Calculated properties

LDA predicts that ordered InP0.5Sb0.5 (Cm) ((001) plane strained biaxially by -0.5%) has a computed band gap of 0.00 eV. r2SCAN gives Cu2MnSn (Cmcm) a unit-cell edge length a of 5.692 Å, a b-axis lattice constant of 9.677 Å, a c of 4.361 Å, a mass density of 8.317 g/cm^3, a mean nearest-neighbour distance of 2.671 Å and a distance from copper to the closest atom in its first coordination shell of 2.642 Å. LDA predicts that AgTl (P4/mmm) (remark: doubtful) has a mean magnitude of the group velocity on the Fermi surface of 11.66 10⁵ m/s. PBEsol predicts that orthorhombic WSnO4 ((100)-plane biaxial strain: +2%, cell clamped out of plane) has a strain-induced change in total energy of 5.815 meV/atom and a mean biaxial stress (tension positive) of 3.688 GPa. PBE+D3(BJ) predicts that SnReS3Se (P3m1) ((0001) plane strained biaxially by +0.75%) has a unit-cell edge length a of 3.471 Å, a c of 23.56 Å, a mass density of 6.485 g/cm^3, a mean nearest-neighbour distance of 2.526 Å, a distance from sulfur to the closest atom in its first coordination shell of 2.423 Å and a maximum first-shell bond length around sulfur of 2.595 Å. MACE-MPA-0 (machine-learned potential) gives ordered Ga0.5Al0.5P (Cm) a volume of 20.8 Å³/atom. LDA predicts that Ca2N (R-3m) has a volume of 21.9 Å³/atom. Experimentally, Ca2N (R-3m) has a volume of 24.02 Å³/atom (298 K, diffraction). AM05 predicts that ordered Mg0.5Zn0.5O (R-3m) (-1% uniaxial deformation along [0001]) has a strain-induced change in total energy of 0.968 meV/atom and a uniaxial stress σ (positive in tension) of -2.580 GPa.